- Pb7S5Se2 in R-3m, rhombohedral, neutral S monovacancy (V_S) (site 3 of 3), 42 atoms per supercell: r2SCAN mean outward shift of the defect site's first shell of neighbours -0.077 Å, largest shift of a host atom 0.085 Å
- Ta12Cr in R-3m: PBEsol+DMFT largest lasting moment of a d shell in the paramagnet 0.230 μB, largest instantaneous moment of a d shell 1.935 μB, mass enhancement of the quasiparticles 1.033
- MgIn2CuAl3Ge2 in Amm2, orthorhombic: HSE06 volume 18.8 Å³/atom
- Ir3CuAl4 in P4/mmm, tetragonal, neutral Ir monovacancy (V_Ir) (site 1 of 2), 32-atom simulation cell, with respect to the elemental phases: SOGGA (remark: doubtful: it includes the strain energy of another functional's geometry) formation energy 1.97 eV
- CdHg3Te4(11-20) slab in R3m, rhombohedral, d_slab = 4.6 Å: r2SCAN mean distance to the nearest neighbour 2.760 Å, distance between the film's outermost nuclei 2.830 Å, shortest distance between two atoms 2.759 Å
- TaNb5As2P4 in P1, triclinic, neutral P-on-Ta antisite defect (P_Ta), 48-atom simulation cell, with respect to the elemental phases: PBEsol formation energy 4.13 eV
- Fe3GaAl2(110) slab in P4/mmm, tetragonal, d_slab = 8.1 Å: PBEsol calculated band gap 0.00 eV
- CrB-type niobium monoboride: PBEsol volume 11.2 Å³/atom [measured: volume = 11.39 Å³/atom (diffraction)]
- Ti5P3 in P63/mcm, hexagonal, neutral interstitial H atom (H_i), in the phosphorus-rich limit, using a cell of 32 atoms: WC (remark: doubtful: it includes the strain energy of another functional's geometry) formation energy -0.56 eV
- Nb2Mo2O11 in R-3m, rhombohedral, freestanding sheet, layer number N = 1: rVV10 ionization potential 8.76 eV
- TiRu4Si2Ge in Pmmm, orthorhombic: r2SCAN bulk modulus 255 GPa
- Ti3Zn2N(001) slab in P4132, cubic, d_slab = 6.8 Å: r2SCAN work function 3.75 eV
- Lu2BiO2, (101)-cut slab, approximately 7 Å thick, indexed in the ordered unit cell, with Sc on the outermost Lu sites: HSE06 (remark: doubtful) work function 3.07 eV
- Mg4ZnGa, (110)-cut slab, approximately 12 Å thick, with Al on the outermost Ga sites: WC work function 3.38 eV
- MnFe5CoNi in Immm, orthorhombic, neutral interstitial H atom (H_i), 32 atoms per supercell: optPBE-vdW density of states within about 0.4 eV of the Fermi level 1.101 states/eV per atom, spin polarisation near the Fermi level -8.53 %, net spin moment of the cell 67.33 μB, largest spin moment on one atom 2.516 μB
- VSe5, Nb incorporated on the vanadium sublattice (Nb_V) in a sheet, 1 out of 6: HISS net spin moment of the cell 4.036 μB, largest spin moment on one atom 1.622 μB
- Al5P2AsSb2 in Imm2, orthorhombic: PBEsol formation energy -0.33 eV/atom
- Ir2NiGa in Fm-3m, cubic, Co incorporated on the Ir sublattice (Co_Ir), 1 out of 16: r2SCAN density of states within about 0.4 eV of the Fermi level 0.588 states/eV per atom, spin polarisation near the Fermi level -48.31 %, net spin moment of the cell 16.02 μB, largest spin moment on one atom 1.816 μB
- GdBiO3 in Cm: r2SCAN calculated widest gap near the Fermi level 3.266 eV, calculated gap between filled and empty levels 3.266 eV [measured: GdBiO3 (fluorite-type cubic, Fm-3m): band gap = 2.25 eV (powder, UV-Vis diffuse reflectance)]
- MgCd2ZnO4 in C2/m, monoclinic: r²SCAN+rVV10 (remark: doubtful: it includes the strain energy of another functional's geometry) formation energy -1.76 eV/atom
- D022 niobium trialuminide in I4/mmm, tetragonal, Ni incorporated on the Nb sublattice (Ni_Nb), 1 out of 9: HSE06 substitution energy 1.91 eV
- Ge7Si3C4 in Cm, monoclinic: LDA density of states within about 0.4 eV of the Fermi level 0.152 states/eV per atom
- Sc2GeSe4 in I41/amd, tetragonal, In incorporated on the Ge sublattice (In_Ge), 1 out of 4: HSE06 (remark: doubtful: it includes the strain energy of another functional's geometry) substitution energy -0.76 eV
- Bi3InS6 in Cm, Zn substituting for Bi (site 3 of 3), 1 in 9: MS0 (remark: doubtful: it includes the strain energy of another functional's geometry) substitution energy 0.37 eV